Calculated properties

ordered Sn0.8Ge0.2S0.6Te0.4 (010) [R3m], thickness t = 6.2 Å
functional: DFT-LDA
valence band maximum below the vacuum level: 4.79 eV

ZnNiCr4Se8 [F-43m]
functional: r2SCAN meta-GGA
calculated band gap: 0.00 eV

In3Al2GaP3As3 [Cm]
functional: HSEsol
calculated band gap: 1.26 eV

ordered WS0.5Se1.5 [Pmc21]
functional: optB88-vdW
remark: doubtful
me*: 0.51 m₀

platinum disulphide [P-3m1], two-dimensional structure, 1-layer-thick film
functional: DFT (PBEsol)
remark: doubtful: it includes the strain energy of another functional's geometry
cleavage energy: 0.10 J m-2

CoNi2Si6 [P-3m1]
functional: DFT (PBE)
formation enthalpy: -0.41 eV/atom

rhombohedral antimony(III) iodide [R-3], two-dimensional structure, 1-layer-thick film
functional: PBE+D3(BJ)
calculated minimum vertical band gap: 2.333 eV
experimental value: bulk SbI3 (R-3): band gap 2.3 eV

ordered ScGa0.5Al0.5O3 [Cm], Mg substituting for Sc (MgSc) (4-fold site), with 25% magnesium
functional: optB88-vdW
calculated largest spacing between adjacent energy levels near the Fermi level: 2.837 eV
calculated energy separation between the highest filled and lowest empty states: 0.108 eV

Nb2TaCN2 [I4mm], S substituting for N (next to 2 Nb and 4 Ta), 1 in 10
functional: optB88-vdW
remark: doubtful: it includes the strain energy of another functional's geometry
ΔE_sub: 1.91 eV

magnesium silicon arsenide (010) [Pna21], thickness t = 12.6 Å
functional: DFT (PBEsol)
remark: doubtful: it includes the strain energy of another functional's geometry
E_surf: 0.58 J m-2

AlCu [R-3m], neutral Cu vacancy (VCu), cell size N_atoms = 32
functional: DFT (PBE)
remark: doubtful: the k-mesh, or the interpolation on it, may be too coarse
DOS within ~0.4 eV of EF: 0.323 states/eV per atom

ordered Sn0.2Si0.8C [P3m1], neutral C interstitial (C(i)), cell size N_atoms = 30
functional: DFT (PBE)
total magnetization of the cell: 2 Bohr magnetons
maximum local spin moment: 0.795 Bohr magnetons

tetragonal SrC2 [I4/mmm], (110) surface, 5.8 Å film
functional: HSE06@PBE
valence band maximum below the vacuum level: 5.54 eV

Al3As2P [Cc]
functional: WC
remark: doubtful: it includes the strain energy of another functional's geometry
formation enthalpy: -0.50 eV/atom

MoB<sub>4</sub> [Immm, No. 71], Zn substitutional on B, site fraction 1/20
functional: DFT (PBEsol)
ΔE_sub: 2.12 eV

delta-MoN [P63mc], neutral N interstitial, 32-atom cell
functional: DFT (PBEsol)
maximum host-atom displacement Δr_max: 0.336 Å

Sb4Se3Te3, sheet
functional: DFT-LDA
remark: doubtful: a label or description may not fit the structure that was computed
calculated band gap: 0.38 eV

NiPt (11-20) [P-6m2], thickness t = 5.4 Å
functional: r2SCAN meta-GGA
calculated band gap: 0.00 eV
experimental value: bulk Pt0.5Ni0.5 (alloy, disordered fcc, Fm-3m): band gap 0 eV (a metal, no gap)

InGa2Al3N6 [Cm]
functional: HSE06 hybrid DFT
calculated band gap: 3.19 eV

HfGa2 [I41/amd]
functional: PET-OMAD-S (machine-learned potential)
cell volume per atom: 16.9 Å3/atom
experimental value: volume 17.36 Å³/atom (diffraction)

ordered ScTa0.5Nb0.5O4 [C2]
functional: MACE-MPA-0 (machine-learned potential)
cell volume per atom: 11.4 Å3/atom

VW2SiGe5 [Cm]
functional: r2SCAN meta-GGA
calculated band gap: 0.00 eV

ordered W0.75Mo0.25O3 [P4], Nb substituting for W (NbW) (site 1 of 3), site fraction 1/6
functional: PET-OMAD-S (machine-learned potential)
ΔE_sub: -0.11 eV

Cu2WS2Se2 [Fmm2]
functional: PBE+D3(BJ)
cell volume per atom: 21.6 Å3/atom

ordered CuS0.5Te0.5 [P4mm], Sb substituting for S (SbS), with 25% antimony
functional: PBE+D3(BJ)
DOS within ~0.4 eV of EF: 0.510 states/eV per atom

PtCuAl2 (100) [P21], thickness t = 14.2 Å
functional: DFT (PBEsol)
mean nearest-neighbour (NN) spacing: 2.490 Å
z_max − z_min of the slab's atomic positions: 13.31 Å
minimum nearest-neighbour distance: 2.396 Å

2H-stannic sulfide, two-dimensional structure, number of layers: 4
functional: rVV10
valence band maximum below the vacuum level: 6.72 eV
experimental value: SnS2 (P-3m1): ionisation energy 6.44 eV (single crystal, 300 K, slight surface contamination, possible band bending, XPS)

Ta5NbN3 [Cm]
functional: DFT (PBEsol)
volumetric mass density: 14.61 g/cm3
mean nearest-neighbour (NN) spacing: 2.138 Å
length of lattice vector a: 5.256 Å
cell parameter along the b axis: 9.132 Å
lattice constant c: 4.923 Å
lattice parameter β (conventional cell): 90.01 deg

Na2Cd3S4 [P-43m], neutral Na vacancy (VNa) (site 2 of 2), relative to the pure elements, supercell of 36 atoms
functional: DFT (PBEsol)
formation energy: 3.60 eV

ordered Cs0.5Rb0.5 [P4/mmm], neutral Cs vacancy (VCs), 32-atom cell, Cs-rich growth conditions
functional: DFT-LDA
remark: doubtful: it includes the strain energy of another functional's geometry
formation energy: 0.53 eV

RuAl2 [I4/mmm], neutral Ru vacancy (VRu), Ru-rich chemical potentials, 27 atoms per supercell, biaxial ε∥ = -0.5% in (001)
functional: MACE-MPA-0 (machine-learned potential)
formation energy: 2.61 eV

Al3P2As [C222], neutral Al interstitial, 24-atom cell, from the pure elements
functional: r2SCAN meta-GGA
remark: doubtful: it includes the strain energy of another functional's geometry
formation energy: 4.15 eV